{"compound": "K2PtAs2", "space_group": "Cmcm", "method": "DFT-HSE06", "computed band gap [eV]": 1.57}
{"compound": "MnFe6As", "space_group": "I4/mmm", "method": "DFT-r2SCAN", "volume [Å³/atom]": 12.2}
{"compound": "Ag4 Sb2 Sr1", "space_group": "R-3m", "method": "DFT-r2SCAN", "volume [Å³/atom]": 23.5, "experiment": "volume = 23.19 Å³/atom (295 K, diffraction)"}
{"compound": "orthorhombic BaGeO3", "method": "DFT-r2SCAN", "net moment [μB/atom]": 0.00}
{"compound": "As3 Ba3 Cu1 Rh2", "space_group": "P-62m", "method": "DFT-r2SCAN", "volume [Å³/atom]": 25.3}
{"compound": "Co1 O3 V1", "space_group": "Cc", "method": "r²SCAN linear response", "Curie-Weiss temperature by linear response [K]": -120, "experiment": "Co1 O3 V1 (ilmenite type, triclinic, P-1): Curie-Weiss temperature = -22 K (corrected for atomic diamagnetism, Curie-Weiss fit)"}
{"compound": "NaBeH3 perovskite", "method": "DFT-r2SCAN", "energy of formation [eV/atom]": -0.12}
{"compound": "F4 N1 Rb2 Ta1", "space_group": "P4mm", "method": "r²SCAN+rVV10", "shear modulus [GPa]": 17, "Young's modulus [GPa]": 42}
{"compound": "Na1 Se4 Sr2 Y1", "space_group": "Cmmm", "method": "derived from G0W0 with the Bethe-Salpeter equation (from r²SCAN)", "computed mismatch between the optical gap and 3.1 eV [eV]": 0.42}
{"compound": "YNiPb", "space_group": "P-62m", "method": "DFT-r2SCAN", "net moment [μB/atom]": 0.00}
{"compound": "CsCrH3", "space_group": "P3121", "method": "DFT-r2SCAN", "volume [Å³/atom]": 15.9}
{"compound": "Cl6 Cs4 Sn1", "space_group": "P4/mnc", "method": "r²SCAN+rVV10", "energy of formation [eV/atom]": -2.02}
{"compound": "vacancy-ordered double perovskite Rb2HfBr6", "method": "DFT-HSE06", "computed least direct gap [eV]": 4.27}
{"compound": "N2 Ra1 Si1", "space_group": "Cmce", "method": "DFT-r2SCAN", "net moment [μB/atom]": 0.00}
{"compound": "K2 O10 S3", "space_group": "C2", "method": "DFT-HSE06", "computed least direct gap [eV]": 6.90}
{"compound": "Fe1 Ga1 O6 Rh2", "space_group": "P-6m2", "method": "r²SCAN+U", "net moment [μB/atom]": 0.00}